Calculated properties

PBEsol predicts that LaRh₃B₂ [No. 191] has a volume per atom of 13.4 Å³ per atom. In experiments on it, the volume is 13.63 Å³/atom (diffraction).
rigid-ion Morse (force field) predicts that Ba₃SnTi₂O₉ [No. 38] (remark: doubtful) has a volume per atom of 13.2 Å³ per atom.
MACE-MPA-0 (machine-learned potential) predicts that Ba₂TiSnO₆ [No. 38] has a volume per atom of 14.1 Å³ per atom.
PBEsol predicts that SrMgFeH6 [F-43m] has a ρ of 3.517 g/cc, a ⟨dNN⟩ of 1.772 Å, an a of 6.898 Å and a mean distance between the strontium site and the 12 closest atoms of 2.443 Å.